{"formula": "TaNbC2", "sg": "I41/amd", "xc": "PBEsol", "electron-phonon resistivity at 300 K [micro-ohm cm]": 18.0}
{"formula": "trigonal TiMoC", "sg": "P31m, trigonal", "xc": "r²SCAN", "electron-phonon resistivity at 300 K [micro-ohm cm]": 95.1}
{"formula": "hexagonal Mo2RhC", "sg": "P63/mmc, hexagonal", "xc": "r²SCAN", "electron-phonon resistivity at 300 K [micro-ohm cm]": 26.3}
{"formula": "Ta3C2", "sg": "R-3c", "xc": "r²SCAN", "electron-phonon resistivity at 300 K [micro-ohm cm]": 56.4}
{"formula": "tetragonal VNiGa2", "sg": "P4/mmm, tetragonal", "xc": "PBEsol", "electron-phonon resistivity at 300 K [micro-ohm cm]": 33.5}
{"formula": "orthorhombic Ta3Nb3Pt2", "sg": "Pmm2, orthorhombic", "xc": "PBEsol", "remark": "doubtful", "electron-phonon resistivity at 300 K [micro-ohm cm]": 260.7}
{"formula": "HfNb2N", "sg": "P4/nmm", "xc": "r²SCAN", "electron-phonon resistivity at 300 K [micro-ohm cm]": 39.5}
{"formula": "L12 YAl3", "sg": "Pm-3m", "xc": "r²SCAN", "electron-phonon resistivity at 300 K [micro-ohm cm]": 8.0}
{"formula": "monoclinic TaNbVSi6", "sg": "P2, monoclinic", "xc": "PBEsol", "electron-phonon resistivity at 300 K [micro-ohm cm]": 37.3}
{"formula": "tetragonal In", "sg": "I4/mmm, tetragonal", "case": "-0.8% uniaxial strain along [110]", "xc": "r²SCAN", "electron-phonon resistivity at 300 K [micro-ohm cm]": 10.7, "observed": "unstrained In (I4/mmm): resistivity 8.37 μΩ cm (293 K, handbook value)"}
{"formula": "cubic Ti2MoAu", "sg": "Fm-3m, cubic", "xc": "r²SCAN", "electron-phonon resistivity at 300 K [micro-ohm cm]": 24.2}
{"formula": "tetragonal NbVW2", "sg": "P4/mmm, tetragonal", "xc": "PBEsol", "electron-phonon resistivity at 300 K [micro-ohm cm]": 5.7}